formula  symmetry  functional  result  experiment
Re2Os5B4  R-3m, no. 166  r2SCAN  net spin moment 0.0 Bohr magnetons per atom  -
LiBePS4  I-4, no. 82  PBE  ΔH_f -0.7 eV atom⁻¹  -
Rb2Ac3AsS4  P63/mmc, no. 194  r²SCAN+rVV10  first-step mass loss due to S release 1.5 %  -
calomel (mercury monochloride)  -  r2SCAN  volume per atom 28 Å3/atom  volume 27.35 Å³/atom (diffraction)
BaPbBr4  Pmn21, no. 31  r²SCAN+rVV10  ρ_calc 5.71 g/cm3; energy relative to competing phases 2 meV per atom; E_coh 3.68 eV atom⁻¹  -
LiSc2TaC2  P63/mmc  r2SCAN  maximum local magnetic moment 0.12 μB; spontaneous magnetization 0.11 T; absolute DOS spin polarization at E_F 22 %; energy of the lowest non-ferromagnetic order relative to the ferromagnetic state 15 meV per magnetic atom  -
NpIr2Ge2  P21/m  r2SCAN  net spin moment 0.0 Bohr magnetons per atom  -
MnPtBe2  P4/mmm, no. 123  r2SCAN  ΔH_f -0.4 eV atom⁻¹  -
SrBi2O6  P-31m  r²SCANh  ΔH_f -1.5 eV atom⁻¹  -
sodium tetrahydridoborate  F-43m, no. 216  PBE  incompressibility 15 GPa  NaBH4 (Fm-3m): bulk modulus 15 GPa
Sr2Pt2In  Cmmm, no. 65  r2SCAN  ρ_calc 8.51 g/cm3; E_coh 4.30 eV atom⁻¹; density of states at the Fermi level 0.41 per eV per atom  -
magnesium thioindate  R-3m, no. 166  r²SCAN+rVV10  ρ_calc 3.83 g/cm3; energy relative to competing phases 38 meV per atom; E_coh 3.79 eV atom⁻¹  MgIn2S4 (spinel, Fd-3m): density 4.132 g/cm³ (X-ray density)